DFT results

Q: What does PBEsol give for the (0001) surface of ilmenite zinc metastannate (14.3 Å thick film)?
A: The ionisation energy is 7.04 eV.

Task: estimate the HSE06+D3(BJ) result for the (0001) surface of tin dioxide (SnO₂) (P3₁21) (10.4 Å thick film).
Answer: ionisation energy 8.54 eV
Experiment gives SnO2 (rutile, P42/mnm) an ionisation energy of 8.5 eV.

Q: What does r²SCAN give for the (11-20) surface of GaInBAs₃ (P3m1) (5.9 Å thick film)?
A: The ionisation energy is 5.02 eV.

Task: estimate the HSE06@PBE result for the (100) surface of α-cadmium sulfate (Pmn2₁) (13.1 Å thick film).
Answer: ionisation energy 9.00 eV

Q: What does PBE+D3 give for the (11-20) surface of Mg2AsCl (R3m) (6.5 Å film)?
A: The ionisation energy is 4.64 eV.

Q: What does PBE+D3 give for the (10-11) surface of lonsdaleite (carbon) (16.4 Å film with H-terminated surfaces)?
A: The ionisation energy is 2.96 eV.

Task: estimate the vdW-DF result for the (110) surface of zincblende magnesium selenide (6.3 Å thick film).
Answer: ionisation energy 5.68 eV

Task: estimate the HSE06@PBE result for the (11-20) surface of layered α-lithium aluminate (5.7 Å thick film).
Answer: ionisation energy 7.31 eV

Q: What does LDA give for the (010) surface of Sb₄S₃Te₃ (C2/m) (4.1 Å thick film)?
A: The ionisation energy is 5.08 eV.

Q: What does r²SCAN give for a free-standing 2D crystal of antimony trisulfide (Sb₂S₃) (Pnma) (1L)?
A: The ionisation energy is 5.54 eV.

Task: estimate the LDA result for a free-standing 2D crystal of 3R-molybdenum disulfide (1L).
Answer: ionisation energy 6.03 eV
As measured, MoS2 (2H monolayer, P63/mmc) has an ionisation energy of 6.02 eV (monolayer, UPS).

Task: estimate the HSE06 result for a free-standing 2D crystal of Mo₂Se₃S (remark: doubtful).
Answer: ionisation energy 5.69 eV

Task: estimate the PBEsol+D3(BJ) result for the (001) surface of ZnMg₄O₅ (Immm) (7.4 Å thick film).
Answer: ionisation energy 4.23 eV

Q: What does PBE+D3(BJ) give for a free-standing 2D crystal of PtAsBr (P3m1) (2-layer slab) (remark: doubtful)?
A: The ionisation energy is 4.60 eV.

Task: estimate the PBE result for the (100) surface of zirconium titanate (ZrTiO₄) (I-4m2) (7.8 Å thick film).
Answer: ionisation energy 6.80 eV

Task: estimate the MS2 result for the (11-20) surface of SiSn (P6₃mc) (4.2 Å film with H-terminated surfaces).
Answer: ionisation energy 5.68 eV

Task: estimate the PBEsol result for the (010) surface of Sc3AlN4 (C2/m) (6.2 Å film).
Answer: ionisation energy 3.55 eV

Task: estimate the HSE03 result for the (010) surface of SnGeO₄ (P2₁/c) (4.6 Å thick film).
Answer: ionisation energy 9.22 eV

Q: What does PBEsol give for the (111) surface of cuprite cuprous oxide (7.3 Å thick film)?
A: The ionisation energy is 4.89 eV.
When it is measured, the ionisation energy is 5.62 eV (cuprite, simple cubic, (111) face, 300 K, photoemission with 6 eV laser light).

Q: What does HSE06 give for a (110)-cut slab of zinc selenide (ZnSe) (thickness ~12 Å, S replacing the outermost Se atoms)?
A: The ionisation energy is 6.38 eV.

Q: What does r²SCAN give for the (100) surface of gallium(III) sulfide (Ga₂S₃) (Imm2) (12.6 Å thick film)?
A: The ionisation energy is 6.24 eV.

Q: What does HSE06 give for a neutral Bi vacancy in a sheet of InBiBr₆ (32-atom simulation cell, biaxially strained in-plane by +2.4%)?
A: The ionisation energy is 7.79 eV.

Task: estimate the PBEsol result for the (11-20) surface of AlGaNAs (P3m1) (7.0 Å thick film).
Answer: ionisation energy 4.90 eV

Task: estimate the PBE result for the (010) surface of SiGe (Amm2) (5.9 Å film with H-terminated surfaces).
Answer: ionisation energy 4.68 eV